Sc2MnGeTe5 (P3m1, trigonal) by LDA (VWN) -> largest spin moment on one atom 4.224 μB
InGaAl2N4 (I-4, tetragonal), -1.2% uniaxial strain along [100] by r2SCAN+D3(BJ)-ATM (remark: without LO-TO splitting) -> top optical phonon 729 cm⁻¹
aluminum antimonide (P4/nmm, tetragonal) by DFT-LDA -> energy of formation 0.19 eV per atom [observed: AlSb (zincblende, F-43m): formation enthalpy -50.4 kJ/mol (298.15 K)]
B2 HfOs, -2% biaxial strain in the (111) plane by PW91 -> volume 16.9 Å³ per atom [observed: unstrained HfOs (Pm-3m): volume 16.99 Å³/atom (diffraction)]
CaCu5-type LaCo5 (P6/mmm, hexagonal), +1% biaxial strain in the (0001) plane by DFT (PBE) -> volume 14.6 Å³ per atom [observed: unstrained LaCo5 (P6/mmm): volume 14.96 Å³/atom (diffraction)]
defect chalcopyrite CdIn2Te4 (I-4), -0.8% uniaxial strain along [001] by DFT-LDA -> hole mass (harmonic mean over directions) 0.151 m_e
rock-salt aluminium phosphide (Fm-3m, cubic) by PBE+D3(BJ) -> longitudinal speed of sound in a polycrystal 7.756 km/s, transverse speed of sound in a polycrystal 4.274 km/s, elastic Debye temperature 566.1 K [observed: AlP (F-43m): Debye temperature 687 K (300 K)]
Mn5CdSe (P4/mmm), +0.8% biaxial strain in the (001) plane by DFT (PBEsol) -> volume 14.3 Å³ per atom
rock-salt NaBr (Fm-3m), +4.5% biaxial strain in the (001) plane, other dimensions held by PET-OMat-S (machine-learned potential) -> lowest optical phonon at the zone centre (negative if imaginary) 73.23 cm⁻¹
nickel(II) carbonate (R-3c, rhombohedral), -0.5% biaxial strain in the (0001) plane by DFT (PBEsol) -> largest spin moment on one atom 1.515 μB [observed: NiCO3 (R-3c): ordered moment 1.9 μB (for Ni, at 4.5 K, by neutron diffraction, on a powder)]
moncheite (platinum ditelluride) by DFT-LDA -> resistivity times mean free path, ρλ (in the basal plane) 14.04 10⁻¹⁶ Ω m², resistivity times mean free path, ρλ (along c) 16.91 10⁻¹⁶ Ω m²
HfZrO4 (P-4m2), +1% biaxial strain in the (001) plane by DFT (PBEsol) (remark: without LO-TO splitting) -> top optical phonon 646 cm⁻¹
InSc2AlN4 (P3m1) by PET-OMAD-S (machine-learned potential) -> elastic constant C44 55.06 GPa
rhombohedral antimony (R-3m, rhombohedral), -1% biaxial strain in the (0001) plane by DFT (PBE) -> lowest optical phonon at the zone centre (negative if imaginary) 110.8 cm⁻¹
TiAl (P-6m2), at 12 GPa by DFT (PBEsol) -> change in volume -8.785 %
CoCu2Al3 (P4/mmm, tetragonal) by DFT (PBE) -> net moment 0.08 μB per atom
HfZrTaO6 (P3m1, trigonal) by DFT (PBEsol) -> density of states within about 0.2 eV of the Fermi level 0.684 states/eV per atom
NbTi5O12 (C2/m, monoclinic), -0.8% biaxial strain in the (001) plane by DFT (PBEsol) -> energy relative to the unstrained cell 1.868 meV/atom, mean in-plane stress, positive in tension -3.314 GPa
MgIn (P-6m2, hexagonal) by DFT (PBE) (remark: doubtful) -> mean Fermi velocity 11.43 10⁵ m/s
Sc3GaN4 (R-3m) by PET-MAD-S 1.6 (machine-learned potential) -> elastic constant C44 113.3 GPa, Poisson's ratio (Hill average) 0.247, longitudinal speed of sound in a polycrystal 8.806 km/s, transverse speed of sound in a polycrystal 5.105 km/s, elastic Debye temperature 763.6 K
CdPbSe2 (P-6m2, hexagonal), on the lattice of CdSnSe2 by hybrid DFT (HSE06) -> calculated band gap 0.00 eV
TmHg (Pm-3m, cubic) by PBE+D3+U -> net moment 0.72 μB per atom
RuNi6Al (P4/mmm, tetragonal) by DFT (PBE) -> volume 11.6 Å³ per atom
YZn2 (Fd-3m, cubic), on the lattice of HfZn2 by DFT (PBEsol) -> mean distance to the nearest neighbour 2.704 Å, mean distance from the Y site to its 16 nearest neighbours 3.032 Å